First-principles data

We ran r²SCAN on Ba3GaAlSn2 (Imm2) and found that its elastic Debye temperature is 212.6 K. When Mo2RhNi (#123) is calculated with HSE, the elastic Debye temperature is 493.2 K. When SrAu2 (#191) is calculated with r²SCAN, the elastic Debye temperature is 150.6 K. When Zr2CdN (Cmcm) (on the lattice of Zr2ZnN) is calculated with GGA-PBEsol, the elastic Debye temperature is 448.7 K. When WMoCr2C2 (#6) is calculated with r²SCAN, the elastic Debye temperature is 585.2 K. We ran r²SCAN on LuInCr2O8 (#164) and found that its elastic Debye temperature is 256.5 K. We ran GGA-PBEsol on CrPtF6 (#2) and found that its elastic Debye temperature is 297.3 K. We ran GGA-PBEsol on CoGaAl2 (Cmcm) and found that its elastic Debye temperature is 450.2 K. When Ag3TaS3Te (#160) is calculated with r²SCAN, the elastic Debye temperature is 159.3 K. We ran GGA-PBEsol on Al2Se3 (#109) and found that its elastic Debye temperature is 226.6 K. We ran GGA-PBEsol on InAl3AsSb3 (Pmm2) (on the lattice of InAl3PSb3) and found that its elastic Debye temperature is 266.3 K. We ran GGA-PBEsol on LiLa2AgO2S2 (#115) and found that its elastic Debye temperature is 337.2 K. We ran GGA-PBEsol on Au3Ag (#139) and found that its elastic Debye temperature is 175.4 K. We ran HSE on Ti2ZnGa3 (Cmmm) and found that its elastic Debye temperature is 461.1 K. Measurements on PdTe (P63/mmc) find a Debye temperature of 213 K (NiAs-type hexagonal, single crystal, calorimetric, low-temperature specific heat). We ran optB88-vdW on hexagonal PdTe and found that its elastic Debye temperature is 184.0 K. We ran r²SCAN on Na3Sr3Sb2Bi (P-62m) and found that its elastic Debye temperature is 236.2 K. When WMoAuAl5 (#25) is calculated with r²SCAN, the elastic Debye temperature is 462.1 K. When GdSbO4 (#13) is calculated with GGA-PBEsol, the elastic Debye temperature is 438.6 K. In experiments on CaF2 (phase not stated), the Debye temperature is 474 K (17 to 328 K, calorimetric, mean value fitted over the temperature range, heat capacity Debye fit). When orthorhombic CaF2 is calculated with r²SCAN, the elastic Debye temperature is 464.5 K. We ran DFT-LDA on Sr2Se3 (#2) and found that its elastic Debye temperature is 210.0 K. When Ca3LuNP2 (#71) is calculated with r²SCAN, the elastic Debye temperature is 431.0 K. When LuRu2BP (Cmcm) is calculated with r²SCAN, the elastic Debye temperature is 378.4 K. We ran HSE on MnZnF4 (P-1) (remark: not the ground state) and found that its elastic Debye temperature is 382.4 K. We ran r²SCAN on WMoIr2Ni4 (Amm2) and found that its elastic Debye temperature is 399.7 K. We ran r²SCAN on HfBi2Sb (#36) and found that its elastic Debye temperature is 197.1 K. When SrMnWO6 (#149) is calculated with HSE, the elastic Debye temperature is 413.9 K. When PbSbAsO6 (#149) is calculated with r²SCAN, the elastic Debye temperature is 392.6 K. When LiFeBr2I2 (#5) is calculated with MACE-MPA-0 (machine-learned potential) (remark: doubtful: it relaxed to a cell whose proportions differ from the given one's by over 8%), the elastic Debye temperature is 102.8 K. Experiment gives SiC (3C, F-43m) a Debye temperature of 1200 K. We ran r²SCAN on SiC (#82) and found that its elastic Debye temperature is 1083 K. When YScTl2Se4 (#10) is calculated with HSE, the elastic Debye temperature is 218.8 K. When SnB2O3F2 (#157) is calculated with DFT-LDA, the elastic Debye temperature is 578.4 K. When TaPt3 (Pmmn) (on the lattice of TaAu3) is calculated with GGA-PBEsol, the elastic Debye temperature is 226.2 K.